First-principles data

formula  space group  case  functional  theoretical direct gap E$_{g}$,dir [eV]  measured
BN  F-43m  -1% biaxial strain in the (111) plane  r²SCAN  9.354  BN (hexagonal (layered), P63/mmc): smallest direct gap 6.42 eV (film, 300 K, photocurrent excitation spectroscopy)
Al$_{2}$InP$_{2}$As  I-4m2  -  GGA-PBEsol  1.673  -
zinc telluride  F-43m  at 2 GPa  PBE0@PBE  3.115  ZnTe (F-43m) at ambient pressure: band gap 2.28 eV (298 K)
Zn$_{2}$CdO$_{3}$  I-4m2  -  GGA-PBE  0.216  -